1. Pd2BaO4 (P21/m): DFT-HSE06 mass per unit volume 6.798 g/cm³, average nearest-neighbor distance 1.958 Å, a-axis lattice constant 5.719 Å, length of lattice vector b 5.915 Å, c-axis lattice parameter 6.370 Å, β (conventional cell) 110.1 °
2. YNaO2 (R-3m): DFT-HSE06 mass per unit volume 4.330 g/cm³, average nearest-neighbor distance 2.342 Å, a-axis lattice constant 3.397 Å, c-axis lattice parameter 16.57 Å, average of the 6 shortest interatomic distances from the Y site 2.280 Å [observed: a = 3.405, c = 16.601 Å (powder XRD)]
3. Nb3TiB2Sn2 (P3m1): DFT-r2SCAN mass per unit volume 7.472 g/cm³, average nearest-neighbor distance 2.424 Å, a-axis lattice constant 3.272 Å, c-axis lattice parameter 14.04 Å, average of the 6 shortest interatomic distances from the B site 2.246 Å
4. CaMgMnGa2 (P4/mmm): DFT-PBEsol mass per unit volume 4.211 g/cm³, average nearest-neighbor distance 2.517 Å, a-axis lattice constant 4.620 Å, c-axis lattice parameter 4.781 Å, average of the 6 shortest interatomic distances from the Mn site 2.337 Å
5. ZrTa3Pt2Ge4 (P1), P1 order with 50% unlike pairs: DFT-r2SCAN mass per unit volume 12.94 g/cm³, average nearest-neighbor distance 2.557 Å, a-axis lattice constant 5.571 Å, length of lattice vector b 6.940 Å, c-axis lattice parameter 9.449 Å
6. Cu4IrTi (F-43m): DFT-r2SCAN mass per unit volume 11.00 g/cm³, average nearest-neighbor distance 2.497 Å, a-axis lattice constant 6.684 Å, average of the 16 shortest interatomic distances from the Ti site 2.802 Å
7. SrLi2GeS3Se (Cm): DFT-HSE06 mass per unit volume 3.322 g/cm³, average nearest-neighbor distance 2.395 Å, a-axis lattice constant 7.957 Å, length of lattice vector b 9.280 Å, c-axis lattice parameter 6.142 Å, β (conventional cell) 129.6 °
8. GeBiSe3 (R-3): HSE06+D3 mass per unit volume 6.047 g/cm³, average nearest-neighbor distance 2.486 Å, a-axis lattice constant 6.864 Å, average of the 4 shortest interatomic distances from the Ge site 2.369 Å
9. Hg2Sr2As3 (C2/m): DFT-r2SCAN mass per unit volume 7.097 g/cm³, average nearest-neighbor distance 2.790 Å, a-axis lattice constant 16.79 Å, length of lattice vector b 4.513 Å, c-axis lattice parameter 12.43 Å, β (conventional cell) 127.2 °
10. Ga4NAs2P (R3m): DFT-r2SCAN mass per unit volume 5.119 g/cm³, average nearest-neighbor distance 2.244 Å, a-axis lattice constant 3.787 Å, c-axis lattice parameter 37.11 Å, average of the 4 shortest interatomic distances from the P site 2.341 Å
11. MoNbSi2C4 (P3m1), P3m1-type order, 30% pairs of dissimilar atoms: DFT-r2SCAN mass per unit volume 5.105 g/cm³, average nearest-neighbor distance 1.939 Å, a-axis lattice constant 3.157 Å, c-axis lattice parameter 22.10 Å
12. Zn6Cd3BeS10 (Pm): DFT-HSE06 mass per unit volume 4.213 g/cm³, average nearest-neighbor distance 2.332 Å, a-axis lattice constant 6.756 Å, length of lattice vector b 3.871 Å, c-axis lattice parameter 16.11 Å, β (conventional cell) 97.84 °